{"compound": "CoGaS3 (cobalt gallium sulfide)", "space_group": "Cmc2_1", "method": "HSE06", "calculated minimum direct band gap [eV]": 1.76}
{"compound": "Sr2CaWO6 (strontium calcium tungsten oxide)", "space_group": "I4/m", "lab value": "Sr2CaWO6 (P21/c): band gap = 3.6 eV (powder, diffuse reflectance)", "method": "HSE06", "calculated minimum direct band gap [eV]": 4.62}
{"compound": "Tl6SnI10", "space_group": "P-31c", "method": "HSE06", "calculated minimum direct band gap [eV]": 1.41}
{"compound": "Ba2ScTaS6", "space_group": "P21/c", "method": "PBE", "calculated minimum direct band gap [eV]": 0.87}
{"compound": "FeO (iron oxide)", "space_group": "C2/c", "lab value": "FeO (wüstite, NaCl type, Fm-3m): density = 5.7 g/cm³ (iron-deficient Fe1-xO)", "method": "HSE06", "calculated minimum direct band gap [eV]": 2.29, "crystal density [g/cc]": 5.86}
{"compound": "Li2PO2N", "space_group": "Cmc21", "method": "HSE06", "calculated minimum direct band gap [eV]": 7.60}
{"compound": "NaHoO2 (sodium holmium oxide)", "space_group": "R-3m", "method": "HSE06", "remark": "4f levels left out", "calculated minimum direct band gap [eV]": 5.97}
{"compound": "Cs5CoCl4F4", "space_group": "Cmmm", "method": "r²SCAN", "calculated minimum direct band gap [eV]": 1.15}
{"compound": "TlLuZr3S8 (thallium lutetium zirconium sulfide)", "space_group": "P-3m1", "method": "HSE06", "calculated minimum direct band gap [eV]": 1.98}
{"compound": "AgAlB4S8", "space_group": "C2", "method": "r²SCAN", "calculated minimum direct band gap [eV]": 2.41}
{"compound": "Rb2CuSbCl6", "space_group": "Fm-3m", "method": "HSE06", "calculated minimum direct band gap [eV]": 2.83}
{"compound": "TlLuS2 (thallium lutetium sulfide)", "space_group": "P-3m1", "method": "HSE06", "calculated minimum direct band gap [eV]": 2.96}